At the PBE+D3(BJ) level, Mg2ZnO3 [I4/mmm] (+2.25% biaxial strain in the (001) plane) shows a cell volume per atom of 9.8 Å³ per atom.
In the lab, unstrained CaTe (Fm-3m) shows a volume of 31.93 Å³/atom (diffraction). At the TPSS level, B1 calcium telluride (biaxial ε∥ = -3%, (111) plane) shows a cell volume per atom of 31.4 Å³ per atom.